Simulation summary

DFT-r2SCAN run on B2 YIr in Pm-3m finished: E_form = -0.9 eV/atom [experiment: formation enthalpy = -132 kJ/mol (powder, direct synthesis calorimetry at 1473 K)]
DFT-r2SCAN run on fluorite-type strontium bromide finished: E_form = -2.4 eV/atom [experiment: SrBr2 (P4/n): formation enthalpy = -715.9 kJ/mol (298 K)]